1. copper(I) phosphide (P6322, #182): MACE-MPA-0 (machine-learned potential) cell volume per atom 14.2 Å³ per atom [measured: Cu3P (P63cm): volume 12.61 Å³/atom (diffraction)]
2. TiFeCoSi (F-43m, #216): DFT-r2SCAN (remark: without LO-TO splitting) highest Γ-point phonon frequency 338 cm-1
3. CaPdO3 (C2/m, #12): WC calculated band gap 1.28 eV
4. Heusler MnCo2Si, +3% biaxial strain in the (110) plane: DFT-r2SCAN crystallographic density Dx 7.366 g/cm³, mean distance to the closest neighbouring atom 2.407 angstrom, min. Co–1NN distance 2.401 angstrom, maximum distance from Co to its first-shell neighbors 2.500 angstrom, strain component in the direction normal to (110) -1.943 %
5. SrMgSe2 (R3m, #160): DFT-r2SCAN harmonic mean of the directional hole effective masses 0.413 mₑ
6. Ta2TiMo3 (P4/mmm, #123): DFT-r2SCAN density of states within about 0.2 eV of the Fermi energy 1.104 states/eV per atom, ħω_p (directional average) 7.363 eV, ab-plane unscreened plasma frequency 7.585 eV, ωp ∥ c 6.896 eV, orientation-averaged ρλ product 5.631 10⁻¹⁶ Ω m², basal-plane ρλ 5.293 10⁻¹⁶ Ω m²
7. ordered Cd0.5Hg0.5Se0.75Te0.25 (Pm, #6): PBEsol+D3(BJ) cell volume per atom 28.9 Å³ per atom
8. ordered In0.5Al0.25Ga0.25P0.5Sb0.5 (Pm, #6): r²SCAN+D4 cell volume per atom 26.9 Å³ per atom
9. CaNi3Zn2 (P6/mmm, #191): DFT-PBEsol cell volume per atom 14.3 Å³ per atom
10. CsTaOBrCl3 (P1): HSE06+D3(BJ) cell volume per atom 26.5 Å³ per atom
11. Ca2La4Sn2AsN (I4/mmm, #139): DFT-HSE06 softest optical mode frequency at q = 0 (negative if unstable) -35.66 cm-1
12. CsLiCu2Br4 (I222), -0.5% uniaxial strain along [100]: MACE-MPA-0+D3(BJ) (machine-learned potential) cell volume per atom 31.3 Å³ per atom